Calculations on KTlO (R3m) with r²SCAN+rVV10 yield an average volume per atom of 22 A^3/atom. Experimentally, KTlO (C2/m) has a volume of 23.41 Å³/atom (diffraction).
Calculations on Chevrel phase LiMo6Se8 with r2SCAN meta-GGA yield an average volume per atom of 21 A^3/atom.
Calculations on Li3BaCd2P3 (P63/mmc) with r²SCAN+rVV10 yield an average volume per atom of 20 A^3/atom.
With r²SCAN+rVV10, we obtain for BaSn(BO3)2 (R-3) an average volume per atom of 13 A^3/atom.
With r2SCAN meta-GGA, we obtain for Ba(ClO2)2 (Imm2) an average volume per atom of 19 A^3/atom.
With r2SCAN meta-GGA, we obtain for LiBiO3 (R-3) an average volume per atom of 12 A^3/atom.
Calculations on CaCu2CdZn2 (Cmmm) with r2SCAN meta-GGA yield an average volume per atom of 17 A^3/atom.
With r2SCAN meta-GGA, we obtain for Ag2CuSbS4 (Pmn21) an average volume per atom of 22 A^3/atom.